According to GW (G0W0 from PBEsol), F (P63/m) (at 2 GPa) has a computed Eg (direct) of 10.29 eV. At the LDA level, tetragonal zinc titanium nitride (#122) (+1.5% equibiaxial strain in (001)) shows a computed Eg (direct) of 2.442 eV. According to LDA, monoclinic Zn4AsPN6 (#8) (+2% biaxial strain in (010), no Poisson relaxation) has a computed Eg (direct) of 2.221 eV. According to HSE06, ZrMo2O8 (Pmn21) has a computed Eg (direct) of 4.808 eV. At the DD-r2SCANH level, cinnabar-type mercuric selenide (+1.5% equibiaxial strain in (11-20)) shows a computed Eg (direct) of 1.720 eV. In the lab, unstrained HgSe (F-43m) shows a band gap of 0.0 eV (zero-gap material). According to DD-RSH-CAM, wurtzite beryllium telluride (#186) (-0.75% equibiaxial strain in (11-20)) has a computed Eg (direct) of 3.625 eV. In experiments on unstrained BeTe (zinc blende, F-43m), the smallest direct gap is 4.1 eV (300 K, optical reflection). According to r2SCAN, MgZn3O4 (P-4m2) has a computed Eg (direct) of 1.705 eV. In experiments on MgZn3O4 (alloy, P63mc), the band gap is 3.83 eV (film, optical absorption). At the HSE06+D3(BJ) level, monoclinic ZrSn2S2Se4 (#12) (at p = 1 GPa) shows a computed Eg (direct) of 1.171 eV. At the DD-RSH-CAM level, tetragonal CsKOsO4 (#82) shows a computed Eg (direct) of 5.720 eV. According to HSE06, monoclinic Mg4TaNbN6 (#5) has a computed Eg (direct) of 3.250 eV. According to HSE06, rhombohedral Ca3Sc4O9 (#148) has a computed Eg (direct) of 5.321 eV. At the DD-r2SCANH level, KCuO (I4/mmm) shows a computed Eg (direct) of 3.984 eV. At the RS-DDH level, tetragonal GaAl2As2Sb (#119) (at p = 3 GPa) shows a computed Eg (direct) of 1.728 eV. At the Hartree-Fock level, HgZn2SSe2 (P3m1) shows a computed Eg (direct) of 7.031 eV. At the MS-B86bl level, hexagonal YFI2 (#194) (+1.5% equibiaxial strain in (11-20)) shows a computed Eg (direct) of 2.957 eV. According to HSE06+D3(BJ), In2S2BrI (Pmm2) has a computed Eg (direct) of 2.444 eV, a mh* (harmonic average over directions) of 0.532 m_0, an isotropic shear modulus μ (Hill approximation) of 19.29 GPa, a polycrystalline Young's modulus (Hill) of 47.09 GPa and an isotropic Poisson ratio (VRH) of 0.220. According to HSE06, Cs2CdMgI2Br4 (I4/mmm) has a computed Eg (direct) of 2.173 eV and a mh* (harmonic average over directions) of 0.943 m_0. According to HSE06+D3(BJ), trigonal HfSSe (#156) (at p = 1 GPa) has a computed Eg (direct) of 1.759 eV. At the HSE06+D3 level, PCl3 (P63) (at 0.5 GPa) shows a computed Eg (direct) of 5.312 eV. According to DD-r2SCANH, NaLiAu2Pb2Te4 (P2) (-3% uniaxial strain along [100], other dimensions held) has a computed Eg (direct) of 2.074 eV. According to HSE06, AlSiTe3 (C2/m) (+1% biaxial strain in the (001) plane) has a computed Eg (direct) of 1.806 eV. According to HSE06, hexagonal InBr2I (#194) has a computed Eg (direct) of 2.003 eV. According to DD-r2SCANH, cubic Mg3CdTe4 (#215) (-1.5% strain applied along the [111] axis) has a computed Eg (direct) of 3.132 eV. Experiment gives Mg3CdTe4 (alloy, F-43m) a band gap of 2.8 eV (film). At the SOGGA level, tetragonal Pb2SeTe (#129) (+2.4% biaxial strain in (001), no Poisson relaxation) shows a computed Eg (direct) of 0.354 eV. Experimentally, unstrained PbSe0.5Te0.5 (alloy, Fm-3m) has a band gap of 0.3 eV (300 K, optical gap).